DFT results

Within GGA-PBEsol, PtPdSi2 (space group Pmn2_1) is found to have a cell parameter a of 3.538 angstrom, a lattice constant b of 5.561 angstrom, a c lattice constant of 6.007 angstrom, a mass density of 10.05 g/cm³, a mean nearest-neighbour (NN) spacing of 2.428 angstrom and a minimum distance from Si to its nearest neighbors of 2.420 angstrom.

Within GFN1-xTB (tight binding), ordered NiGe0.125Si0.875 (space group Cm) ((001) in-plane biaxial strain of -1.6%) (remark: doubtful: it relaxed to a cell whose proportions differ from the given one's by over 8%) is found to have an average volume per atom of 13.7 Å³ per atom.

Within LDA, PtSe2 (space group P-3m1) (in the unit cell of PtS2) (remark: doubtful) is found to have a mean magnitude of the group velocity on the Fermi surface of 5.372 10⁵ m/s.

SrZrO3 (space group P4mm) was studied in MACE-MPA-0 (machine-learned potential), where its average volume per atom equals 14.9 Å³ per atom. Measurements on SrZrO3 (Pnma) find a volume of 13.79 Å³/atom (diffraction).

TiSiC2 (space group P3m1) ((0001) in-plane biaxial strain of +0.75%) was studied in GGA-PBEsol (remark: doubtful), where its electron effective mass m* equals 0.26 m₀.

delta-WN (biaxially strained by +1.6% in the (0001) plane, cell otherwise fixed) was studied in PBE+SOC, where its density of states N(E) averaged over approximately EF ± 0.2 eV equals 0.553 states/eV per atom and its mean magnitude of the group velocity on the Fermi surface equals 6.258 10⁵ m/s.

chalcopyrite BeSnAs2 (space group I-42d) (+1% uniaxial strain along [110]) was studied in PET-OMAD-S+D3(BJ) (machine-learned potential), where its lowest q = 0 optical phonon frequency ν_opt (minus sign if imaginary) equals 70.21 cm-1.

LaPt3B (space group P6/mmm) ((0001) in-plane biaxial strain of -0.8%) was studied in GGA-PBE, where its average volume per atom equals 17.2 Å³ per atom.